DFT results

Compound & Space group & Case & Method & Remark & Result & experiment \\
\hline
cubic GaPtHfLi & F$\bar{4}$3m & - & TASK & - & theoretical minimum direct band gap 2.553 eV & - \\
tetragonal Ca$_3$STe$_2$ & I4/mmm & - & hybrid DFT (HSE06) & - & theoretical minimum direct band gap 2.484 eV & - \\
cubic AlLiCs$_2$Cl$_6$ & Fm$\bar{3}$m & +0.75% (111) biaxial strain & TASK & - & theoretical minimum direct band gap 6.454 eV & - \\
orthorhombic In$_2$SrS$_2$Se$_2$ & Cccm & - & HSE12 & - & theoretical minimum direct band gap 3.255 eV & - \\
Sn2PtS3Se3 & P3m1 & -2.4% uniaxial strain along [0001] & HISS & - & theoretical minimum direct band gap 2.140 eV & - \\
CsCl-type CaTe & - & - & MS2 & doubtful: the gap is so narrow that the bands may be crossed or inverted & theoretical minimum direct band gap 0.088 eV & - \\
orthorhombic Al$_2$Ru & Fddd & -1% (001) biaxial strain & hybrid DFT (HSE06) & - & theoretical minimum direct band gap 1.766 eV; E$_{strain}$ 3.427 meV atom⁻¹; average in-plane stress (tensile positive) -4.115 GPa & - \\
monoclinic KSeO$_2$H & P2$_1$/m & lattice fixed to that of KSeO$_2$F & RS-DDH & - & theoretical minimum direct band gap 5.623 eV & - \\
Be2SSe & I-42d & at 12 GPa & DFT (r2SCAN) & - & theoretical minimum direct band gap 3.016 eV & - \\
monoclinic SnNa$_2$K$_2$O$_4$ & C2/m & - & GW (G₀W₀@r²SCAN) & - & theoretical minimum direct band gap 2.807 eV & - \\
Sc5AuS8 & F-43m & - & B1WC & - & theoretical minimum direct band gap 1.904 eV & - \\
chalcopyrite AlAgSe$_2$ & - & uniaxial [100] strain of -2% & TASK & - & theoretical minimum direct band gap 2.780 eV & unstrained AlAgSe2 (chalcopyrite, I-42d): band gap = 2.55 eV \\
monoclinic TlK$_2$CsCl$_4$ & P2/m & - & hybrid DFT (HSE06) & - & theoretical minimum direct band gap 5.174 eV; hole effective mass (harmonic mean over directions) 1.891 m0; G$_H$ 7.95 GPa; polycrystalline Young's modulus (Hill) 20.48 GPa; Hill-averaged Poisson ratio 0.288; longitudinal sound velocity v$_l$ (polycrystalline) 2.858 km/s & - \\
As4O5 & P21/m & - & HSE06+D3(BJ) & doubtful: this method may have relaxed the cell to another structure than the given one & theoretical minimum direct band gap 3.267 eV & - \\
Na2SrSbH & P4/mmm & - & hybrid DFT (HSE06) & - & theoretical minimum direct band gap 1.852 eV & - \\
monoclinic PbAg$_2$I$_4$ & C2/m & - & hybrid DFT (HSE06) & - & theoretical minimum direct band gap 3.164 eV & - \\
monoclinic BiSbAlS$_4$Br & Cm & -2.4% (001) biaxial strain & B1WC & - & theoretical minimum direct band gap 2.470 eV & - \\
cubic PdNa$_2$H$_6$ & Fm$\bar{3}$m & uniaxial [001] strain of +2% & DD-r²SCANH & - & theoretical minimum direct band gap 5.949 eV & - \\
bixbyite In$_2$O$_3$ & - & +1.2% (001) biaxial strain & GW (G₀W₀@r²SCAN) & - & theoretical minimum direct band gap 1.873 eV & unstrained In2O3 (Ia-3): optical gap = 3.7 eV (roughly, the onset of strong absorption, above a weak onset, at an unstated temperature) \\
rhombohedral Zn$_4$Cd$_3$Se$_7$ & R3 & - & hybrid DFT (HSE06) & - & theoretical minimum direct band gap 1.901 eV & - \\
tetragonal BaKSeI & P4/mmm & - & hybrid DFT (HSE06) & - & theoretical minimum direct band gap 3.211 eV & - \\
tetragonal Mg$_2$BaH$_6$ & P4/mmm & - & EV93 & - & theoretical minimum direct band gap 3.649 eV & - \\
C & Fd-3m & +2.4% uniaxial strain along [111] & hybrid DFT (HSE06) & - & theoretical minimum direct band gap 6.370 eV & unstrained C (diamond, Fd-3m): smallest direct gap = 7.3 eV \\
Zr2Pt2AlSb & I-42d & - & DSH & - & theoretical minimum direct band gap 1.277 eV & - \\